Calculated properties

Crystal	Symmetry	Case	Functional	Remark	Result	measured
Cl2 Sn1	C2/m	+2.4% biaxial strain in the (100) plane	r²SCAN+rVV10	-	E(ε) − E(0) 2.619 meV atom⁻¹; mean in-plane stress (negative in compression) 0.667 GPa	-
Ti1 W2	Fd-3m	-	r2SCAN meta-GGA	-	bulk resistivity at room temperature 11.5 uOhm cm	-
BeZnTe2	Pmn21	-	PBE0	-	theoretical band gap 3.35 eV	-
Al2 As1 B1 P2	P3m1	-	rMS-RPBEl	-	electron effective mass m* 0.35 m₀	-
SnGe2N4	Imma	+1% biaxial strain in the (010) plane	r2SCAN meta-GGA	-	theoretical minimum vertical band gap 1.133 eV	-
Br3 F1	Cmc21	-	DD-r²SCANH	-	theoretical minimum vertical band gap 4.262 eV	-
InAl2AsBi2	P3m1	-	HSE06 hybrid DFT	-	C33 97.39 GPa; C44 22.69 GPa; Poisson's ratio (Hill) 0.278; aggregate compressional wave velocity VP 3.683 km s⁻¹; transverse elastic wave velocity in the polycrystal 2.041 km s⁻¹; ΘD (elastic) 216.1 K	-
ilmenite-type LiNbO3	R-3	-2% biaxial strain in the (11-20) plane	DFT (PBEsol)	without LO-TO splitting	ω_max(Γ) 778 cm^-1	unstrained LiNbO3 (R-3): highest zone-centre phonon = 738 cm⁻¹ (powder, Raman scattering)
Ge1 O4 Si1	P2/c	-	GLLB-SC	-	theoretical minimum vertical band gap 5.780 eV	-
Au2 Ge1 Hg1 S2 Te2	C2	-	MACE-MPA-0 (machine-learned potential)	doubtful: it relaxed to a cell whose proportions differ from the given one's by over 8%	bulk modulus B0 23 GPa	-
Ge1 S1 Sn1 Te1	R3m	-	vdW-DF-C09	doubtful: the gap is so narrow that the bands may be inverted	electron effective mass m* 0.11 m₀	-
TlFeS2	C2/m	-	PET-OMat-S (machine-learned potential)	not the ground state	ΔHf -0.40 eV atom⁻¹	-
Ba1 Li4 N2	I41/amd	-	PET-OMAD-S (machine-learned potential)	without LO-TO splitting	ω_max(Γ) 676 cm^-1	-
Be3 Cd2 S7 Zn2	R3m	-	PET-OMAD-S (machine-learned potential)	-	lowest optical phonon frequency at Γ (imaginary shown as negative) 30.75 cm^-1; Tr(κL)/3 at 300 K 9.924 W/(m K); in-plane (⊥ c) lattice thermal conductivity at 300 K 11.43 W/(m K); c-axis lattice thermal conductivity at 300 K 6.907 W/(m K); mean κ_lat of the monoisotopic crystal at T = 300 K 10.33 W/(m K)	-
Cu1 Ge1 Sr1	P63/mmc	-	DFT-LDA	-	ΔHf -0.44 eV atom⁻¹	-
As1 Au1 C2 Mo4	P-6m2	-	r2SCAN meta-GGA	-	D(E) averaged from about 0.2 eV below to about 0.2 eV above EF 0.588 states/eV per atom	-